| Compound | Symmetry | System | Functional | Remark | Result | observed |
|---|---|---|---|---|---|---|
| In-Ga-Zn oxide (amorphous, 1:1:2 metal atomic ratio) | - | In atom (bonded to 6 O at 2.13 to 2.40 Å), quenched structure 2, no defects | r²SCAN with semicore states | such values missed their lab check, which had only other elements; a learned potential made the glass; the sign means little, as η is near 1 | C_Q (e²qQ/h) of ¹¹⁵In 204 MHz | - |
| the intermediate in the aqueous cleavage of the Ge-H bond of Ge(SiH3)2F-H (a cluster model of SiGe) by OH⁻ | - | 3 further explicit waters, etchant at 1 mol/L, associative path; at this point: adduct | B3LYP-D4/C-PCM | - | Ge–H distance to the leaving group 1.536 Å; Ge–O distance to the incoming group 1.922 Å; ∠(new bond, bond to LG) 94 deg | - |
| anatase TiO2 | - | Ag-on-Ti substitution | DFT-r2SCAN | the spin is unsure | Ag local moment for q = -1 (PAW sphere) 0.78 Bohr magnetons; Ag local moment for q = -2 (PAW sphere) 0.47 Bohr magnetons | - |
| a-Al2O3 functionalized with OH at 7.2 groups/nm² | - | C atom (bonded to O and 2 C; C-O 1.25 Å, C-C 1.39 to 1.54 Å) of intact adsorbed hexafluoroacetylacetone (enol), surface concentration Γ = 0.90 nm⁻² | PBEsol ΔSCF on r²SCAN+rVV10 geometries | not checked against measurements; one small patch, and a learned potential made the glass; the surface is metastable, as it has a lower form; less sure, as electrons probably drifted into a level that the hole pulls down | C 1s core-electron binding energy (CEBE) shift relative to C attached to O and 2 C in hexafluoroacetylacetone vapor, with heavy neighbors 1.23, 1.43 and 1.54 Å away -1.53 eV | - |
| single B-for-Nb substitution 3.3 Å under the terminating Si plane of NbSi2(10-12) | - | B moves off-site on relaxation | BEEF-vdW on rescaled rev-vdW-DF2 geometries | the same calculation in rev-vdW-DF2 missed its lab check on pure metals; metastable, as the impurity lies lower away from the site | energy change on replacing one niobium atom with boron drawn from gaseous BH3 less 3/2 H2, the removed atom going to solid niobium 3.08 eV | - |
| amorphous SiOCN (hydrogen content 11 at.%, cell composition Si40O40N18C10H14) | - | reaction Si-C + H2 → Si-H + H-C of one molecule with one Si-C bond, for one 1.98 Å Si–C bond selected for low product energy, attacked Si coordinated by 3 O and 1 C, leaving C by 2 H and 2 Si, at 101°, 102° and 140° to the breaking bond | transition-state theory on r²SCAN+rVV10 | not checked against measurements; the glass is a bond-switching model; other bonds change too; no tunnelling or back reaction | lg A at 25 °C (prefactor A in s⁻¹, incl. ZPVE contribution) 9.3; log₁₀ of the elementary-step rate constant in s⁻¹ once the molecule has reached the bond, at 400 °C -6.5; log10 per-bond rate (s⁻¹, equilibrated with 1 bar of gas, 400 °C) -8.7; lg A at 400 °C (prefactor A in s⁻¹, incl. ZPVE contribution) 9.3; log₁₀ of the elementary-step rate constant in s⁻¹ once the molecule has reached the bond, at 900 °C 0.1; log10 per-bond rate (s⁻¹, equilibrated with 1 bar of gas, 900 °C) -2.1 | - |
| a 5-layer stack of MoS2 in AbA CaC AbA CaC AbA stacking | - | sites lettered from the bottom, anions in capitals | rev-vdW-DF2 with spin-orbit coupling | not checked against measurements | Ev(Γ) vs. top-surface vacuum level -5.552 eV; layer-projected weight of the valence band maximum (VBM) on layer 1 from the bottom 5 %; layer-projected weight of the valence band maximum (VBM) on layer 2 from the bottom 24 %; layer-projected weight of the valence band maximum (VBM) on layer 3 from the bottom 40 %; layer-projected weight of the valence band maximum (VBM) on layer 4 from the bottom 24 %; layer-projected weight of the valence band maximum (VBM) on layer 5 from the bottom 5 % | - |
| interstitial hydrogen near the interfaces of SiO2 with the two polar faces of GaN | - | 4.8 Å into GaN from interface 2, N face (000-1) of GaN against SiO2, bonded to 1 N at charge +1 and to 3 Ga at charge -1 | DFT-HSE06 | one site in one model; one charge is only metastable; this method missed its lab check; includes rebonding | vertical trap level above EV of GaN, charge state 0 → +1 0.00 eV; relaxation energy after the vertical transition from charge 0 to +1 3.80 eV; total mass-weighted displacement, +1/0 7.9 amu^½ Å | - |
| bulk MnO crystal | R-3m | etch reaction MnO(s) + 2 Hacac(g) → Mn(acac)2(g) + H2O(g) | RPBE//r²SCAN+rVV10 | only r2SCAN+rVV10 has a lab check's verdict | total reaction energy per atom removed -0.30 eV | - |
| CaNi2Si | No. 194 | - | RPBE | - | cell parameter a 4.0302 Å; unit-cell parameter c 10.0325 Å | a = 4.004, c = 9.886 Å |
| zinc-blende SiGe | - | Ni-on-Si substitution, ordered-alloy cell, N↑ − N↓ equivalent to 1 μB with defect charge +1 and 2 μB with defect charge 0 | DFT-HSE06 | the same atoms are lower as another defect; the spin is unsure; from an extrapolated curve; such barriers missed their lab check, and real ones can be far lower | classical activation energy for hole capture at charge 0, from the CC diagram 0.00 eV; Eb (Marcus), hole capture, q = 0 0.00 eV | - |
| gaseous HiPr-fmd | - | name: N,N'-diisopropylformamidine | ωB97X-D3(BJ) | - | minimum C-H bond length 1.101 Å; maximum bond length d_max(C–H) 1.112 Å; bond length d_C–C 1.529 Å; minimum C-N bond length 1.269 Å; maximum bond length d_max(C–N) 1.460 Å; bond length r(N-H) 1.006 Å | - |
| TiO2 (anatase, 16 f.u.) with Y on 1 of the Ti sites and F on 1 of the O sites | - | lowest-energy configuration found, zero stress, space group Pm, axes of the ideal anatase cell with a ≤ b | DFT-PBEsol | not checked against measurements | a-axis lattice constant 3.775 Å; b 3.797 Å; unit cell parameter c 9.782 Å; V_cell/Z 35.05 Å³; max(abs(α − 90°), abs(β − 90°), abs(γ − 90°)) 0.1 deg | - |
| SiH2(NHtBu)2 adsorbed on bare rutile SnO2(110) | - | coverage 0.58 per nm², intact | r²SCAN+rVV10 | at best metastable, as a reacted form is lower in r2SCAN+rVV10 | deformation energy of the surface 0.53 eV; distortion energy of the adsorbate, E_dist,ads 0.83 eV; interaction term of the adsorption energy, with adsorbate and surface in their deformed geometries -3.97 eV; E_ads,nl (nonlocal dispersion part of the adsorption energy) -0.82 eV | - |
| amorphous Ga-Zn oxide (Ga:Zn = 5:1) | - | Ga atom (bonded to 4 O at 1.82 to 1.88 Å) (the higher in coupling of 2 such), defect-free, quenched sample 1 | DFT-r2SCAN | such values missed their lab check; a learned potential made the glass | ⁷¹Ga quadrupolar coupling constant C_Q 16.5 MHz; quadrupolar asymmetry 0.06 | - |
| the reaction SiBr2N(CH3)2* → N(CH3)2* + SiBr2* on Si-terminated Mo3Si(110) | - | - | RPBE//rev-vdW-DF2 | - | transition-state energy relative to the adsorbed reactant 0.55 eV | - |
| bare β-Si3N4 (10-10) surface | - | surface Si atom (bonded to 3 N, and to C of the adsorbate; 0.5 Å above the adsorbate-free surface's top heavy atom) beside reacted AlMe2Cl (split into CH3Al (on N), CH3 (on Si) and Cl (on Si)), surface concentration Γ = 0.76 nm⁻² | HSE06 ΔSCF on r²SCAN+rVV10 geometries | its lab check passed, but had no case like this; other products may be lower | Si 2p3/2 core-level binding energy (CLBE, from the surface's pre-adsorption vacuum level, aligned to one measured peak) 107.57 eV; Si 2p3/2 CLS relative to the substrate component 0.13 eV | - |
| vapor-phase ligand metathesis of PtCl2(CO)2 with BH3 giving PtHCl(CO)2 and BH2Cl | - | - | transition-state theory with Eckart tunneling on ωB97M-V//ωB97X-D3(BJ) | not checked against measurements; overstated, as the saddle lies below the reactants | log10 of the fraction of collisions leading to reaction at 100 °C (high-pressure limit) -2.8; log10 of the fraction of collisions leading to reaction at 200 °C (high-pressure limit) -3.2; log10 of the fraction of collisions leading to reaction at 300 °C (high-pressure limit) -3.4; log10 of the fraction of collisions leading to reaction at 400 °C (high-pressure limit) -3.5 | - |
| In-Ga-Zn oxide (amorphous, 4:1:1 metal atomic ratio) | - | O atom (bonded to 2 In and 1 Zn; 3.66 Å from the defect) at interstitial H (charge -1; as a hydroxyl; nearest metals Ga at 2.4 Å, In at 2.6 Å, In at 2.7 Å, In at 2.8 Å and In at 3.2 Å) | DFT-r2SCAN | not checked against measurements; a learned potential made the glass; metals trap two of the electrons, and in HSE06 such forms are almost never as stable as charge +1; includes a lasting rearrangement of the glass; without the cell's charged background, about 0.2 eV higher per unit of positive charge; with the core hole its sign may differ | initial-state O 1s core-level shift (CLS) from the mean O binding energy in the defect-free film -0.55 eV; O 1s BE shift (initial state only, same atom, defective minus pristine) 0.04 eV | - |
| CH3CCHCCH2 adsorbed on Al-terminated θ-CuAl2(001) precovered with 10.9 O per nm² | - | 1.46 nm² cell | RPBE//rev-vdW-DF2 | the same calculation in rev-vdW-DF2 missed its lab check on clean surfaces; the surface itself rearranges; the layer rearranges into a higher form than its reference, and a lower one may exist; the layer has a lower arrangement that the search missed; may include a further rebuilding of the surface | formation energy w.r.t. CH4(g) + H2(g) 6.78 eV; E_ads − E_ads(clean surface), positive if weaker 1.02 eV | - |
| SiHCl3/TiSi(210) adsorption system (Si-terminated surface, crystal axes chosen so that b < c < a) | - | - | optB88-vdW//rev-vdW-DF2 | the same calculation in rev-vdW-DF2 missed its lab check; some starts fell apart, so it may be short-lived | energy of adsorption (negative = exothermic) -1.40 eV; formation energy relative to HCl(g), SiH4(g) and H2(g) -3.90 eV | - |
| the gas-phase dissociative ionization e⁻ + IrH(CO)4 → Ir(CO)4⁺ + H + 2 e⁻ | - | - | r²SCAN-D4//ωB97X-D3(BJ) | not checked against measurements | thermodynamic threshold (T = 0 K) 10.23 eV | - |
| W2N | I41/amd | randomly placed N vacancies, 6.2 per 100 lattice sites, or 19% of the N sites | r²SCAN on PBEsol geometries | - | DOS at EF 0.45 states/(eV atom) | - |
| HfO2 | No. 14 | baddeleyite lattice, a < b < c, β = 100°, 1D strain perpendicular to the (100) planes, laterally clamped | DFT-r2SCAN | not checked against measurements; in r2SCAN an instability sets in before the peak | ideal strength divided by the uniaxial-strain modulus 0.096 | - |